r2SCAN run on Ag3F8 (P2_1/c, No. 14) finished: calculated E_g (direct) = 0.85 eV
r2SCAN run on PbTaSe2 (P-6m2, No. 187) finished: calculated density = 9.68 g/cc, ΔE vs. competing phases = 73 meV per atom, cohesive energy E_c = 4.65 eV/atom, D(E_F) = 0.38 per eV per atom
r²SCAN+rVV10 run on αII-VO(PO4) finished: calculated E_g (direct) = 2.06 eV
r2SCAN run on LuBi2O4I (P4/mmm, No. 123) finished: mean linear thermal expansion coefficient at 300 K within the full quasi-harmonic approximation (r2SCAN) = 16.8 ppm/°C, r²SCAN percentage of the remaining modes' thermal expansion offset at 300 K by modes that stiffen with increasing volume = 0.0 %
r²SCAN+rVV10 run on Li2MnGeO4 (Pmn2_1, No. 31) finished: V/N = 11 A^3/atom
r2SCAN run on ZrCu2Zn (Fm-3m, No. 225) finished: calculated density = 8.06 g/cc, ΔE vs. competing phases = -3 meV per atom, cohesive energy E_c = 3.99 eV/atom, D(E_F) = 0.31 per eV per atom
HSE06 run on Rb2SiF6 (P-3m1, No. 164) finished: calculated E_gap = 9.7 eV
PBEsol+DMFT at 600 K with a fixed double counting, paramagnetic run on V4Sb2H (I4/mmm, No. 139), double counting: fixed, kelvin: 600 finished: DMFT gap in the paramagnetic phase = 0.0 eV, ratio of the DMFT effective mass to the band mass = 1.5, coefficient of the T-linear electronic heat capacity per formula unit in DMFT = 15.5 mJ/(mol K²), largest dynamically screened local magnetic moment along a single axis in the paramagnetic phase (DMFT) = 0.5 μB, maximum instantaneous local moment along a single axis (DMFT) = 2.00 μB
RPBE run on Dy3TiBi5 (P63/mcm), compare: mixture (remark: 4f levels left out) finished: DFT-RPBE band gap energy E_g = 0.00 eV
r2SCAN run on NaMnF4 (P2_1/c, No. 14) (remark: the magnetic order is undecided) finished: largest atom-resolved magnetic moment = 3.23 μB, saturation magnetisation μ_0M_s = 0.61 T, min(E_non-FM) − E_FM = 0.0 meV per magnetic atom; vs expt.: ordered moment = 3.52 μB (for Mn, neutron diffraction)
r2SCAN run on Rb2Ba3O3F2 (I4/mmm) finished: total magnetic moment per atom = 0.0 μB/atom
HSE06 run on CaFeO(AsO4) (C2/c) finished: calculated E_g (direct) = 3.43 eV, calculated density = 4.26 g/cc
HSE06 run on Sr2CaMoO6 (R3, No. 146) finished: calculated E_g (direct) = 4.25 eV; vs expt.: Sr2CaMoO6 (P21/c): optical gap = 2.7 eV (at room temperature, from the onset of optical absorption)
r²SCAN+rVV10 run on VCl4 (P2/c) finished: calculated density = 2.72 g/cc, ΔE vs. competing phases = -19 meV per atom, cohesive energy E_c = 3.50 eV/atom
r2SCAN run on K3CuZn2As3 (P-62m, No. 189) finished: E_f = -0.5 eV/atom
r2SCAN run on NaCuFe2S4 (Cm, No. 8) finished: calculated E_g (direct) = 1.21 eV
r²SCAN+U run on Cu2NiF6 (P2_1/c, No. 14) finished: V/N = 11 A^3/atom
r2SCAN run on NiZr4S8 (P2_1/m, No. 11) finished: calculated E_g (direct) = 0.64 eV
HSE06 run on K3InBr4 (Pm-3m) finished: calculated E_gap = 2.5 eV
r2SCAN run on NaLaSi2O6 (C2/c) finished: E_f = -3.1 eV/atom
r2SCAN run on Li2Hg4O3 (Fmm2, No. 42) finished: V/N = 18 A^3/atom
r2SCAN run on Cr2SiO5 (I4_1/amd, No. 141) finished: V/N = 11 A^3/atom
r2SCAN run on half-Heusler LuNiBi finished: calculated E_gap = 0.2 eV
r2SCAN run on Cs3MoO3 (R-3, No. 148) finished: calculated E_gap = 0.4 eV